Compound  Symmetry  Functional  Remark  Formation enthalpy [eV/atom]  experiment
Cu1 Fe2 Rh3  P-3m1, no. 164  MACE-MPA-0 (machine-learned potential)  -  -0.04  -
Nb1 O4 V1  Cmm2, no. 35  HSE  doubtful: it includes the strain energy of another functional's geometry  -2.69  -
Cl3 Fr1 Tl1  Fm-3m, no. 225  GGA-PBEsol  -  -1.35  -
Cu2 Mg1 S2 Se2 Si1  Fmm2, no. 42  BEEF-vdW  doubtful: it includes the strain energy of another functional's geometry  -0.63  -
Ag1 Sc1 Te2  P-42_1m, no. 113  PET-OMat-S+D3(BJ) (machine-learned potential)  -  -0.80  -
Au1 Ba1 Ga2  Cmcm, no. 63  GGA-PBEsol  -  -0.55  -
Pd8 Sb1 Te2  C2/m, no. 12  GGA-PBEsol  -  -0.34  -
Hf1 Lu4 N4  I4/m, no. 87  GGA-PBEsol  -  -1.72  -
Ni1 Ru1 Si1  P3m1, no. 156  r²SCAN  -  -0.43  -
Al1 Pd6  R-3, no. 148  GGA-PBEsol  -  -0.39  -
LaYNiCu  F-43m  MS1  doubtful: it includes the strain energy of another functional's geometry  -0.20  -
Al1 Ba1 Cu2  P6_3/mmc, no. 194  GGA-PBEsol  -  -0.19  -
Co7 Ni1  Fm-3m, no. 225  GGA-PBEsol  -  0.01  -
half-Heusler HfRuSb  -  PET-OMat-S (machine-learned potential)  -  -0.51  -
Ba1 Bi1 Li1  P6_3/mmc, no. 194  r²SCAN  -  -1.03  -
Ag1 Au1 Cs2 P2 Rb2  C2, no. 5  PET-OMat-S+D3(BJ) (machine-learned potential)  -  -0.38  -
Cu5 Ni6 Ta1  P2/m, no. 10  GGA-PBEsol  -  -0.07  -
ordered Hf0.5Ti0.5O2  I4_1md, no. 109  r²SCAN  -  -3.61  HfTiO4 (orthorhombic alpha-PbO2 type, disordered, Pbcn): formation enthalpy = -2034 kJ/mol (powder, 298 K, oxide-melt solution calorimetry with tabulated oxide enthalpies)
Br4 Cs2 I2 Ta1  I4/mmm, no. 139  HSE  -  -1.37  -
Fe4 Ru1 V5  P4/mmm, no. 123  MS-B86bl  doubtful: it includes the strain energy of another functional's geometry  -0.18  -
ordered K1.25Li0.75O  P-43m, no. 215  HSE  -  -0.97  -
Hf1 Ni1 Ru5 Zn1  Amm2, no. 38  GGA-PBEsol  -  0.01  -
Ag2 Ge1 Hg1 Se4  I-42m, no. 121  vdW-DF-C09  doubtful: it includes the strain energy of another functional's geometry  -0.11  -
Hf3Zr3B3N2  Cm  MS-B86bl  doubtful: it includes the strain energy of another functional's geometry  -0.94  -